formula  symmetry  system  measured  method  remark  result
L12 Fe₃Ga  Pm-3m, #221  -1.5% [111] uniaxial strain  unstrained Fe3Ga (Fm-3m): ordered moment = 1.7 μB (for Fe)  LDA (VWN)  -  density of states within about 0.2 eV of the Fermi level 0.657 states/eV per atom; mean Fermi velocity 2.554 10⁵ m/s; spin polarisation near the Fermi level 5.68 %; largest spin moment on one atom 2.249 μB
Mo3C2  Cmcm  on the lattice of Fe3C2  -  PBEsol  -  density of states within about 0.2 eV of the Fermi level 0.328 states/eV per atom; shear modulus (Hill average) 303.9 GPa; Young's modulus (Hill average) 829.3 GPa; Poisson's ratio (Hill average) 0.364; longitudinal speed of sound in a polycrystal 10.66 km/s; transverse speed of sound in a polycrystal 4.928 km/s
Y₃IrAl₃SnGe  P-6, #174  -  -  PBEsol  -  density of states within about 0.2 eV of the Fermi level 0.258 states/eV per atom
Ca5Pb4Al  P4/mmm  -  -  LDA  -  density of states within about 0.2 eV of the Fermi level 0.418 states/eV per atom
Ir7RhNi2  P3m1  +3% uniaxial strain along [0001]  -  r2SCAN+SOC  doubtful: the average over energy may be far from the value at the Fermi level itself, and can even change the other way  density of states within about 0.2 eV of the Fermi level 1.370 states/eV per atom
Nb4Mo3Ni2  P-3m1  -2.25% uniaxial strain along [1-100]  -  optB86b-vdW  -  density of states within about 0.2 eV of the Fermi level 1.095 states/eV per atom
AlGaTe2  P4/nmm  -1.5% biaxial strain in the (001) plane, other dimensions held  -  r²SCAN  doubtful: the k-mesh, or the interpolation on it, may be too coarse  density of states within about 0.2 eV of the Fermi level 0.412 states/eV per atom
V5Ru4Co  P4/mmm  -0.75% biaxial strain in the (001) plane  -  r²SCAN  doubtful: the average over energy may be far from the value at the Fermi level itself, and can even change the other way  density of states within about 0.2 eV of the Fermi level 0.909 states/eV per atom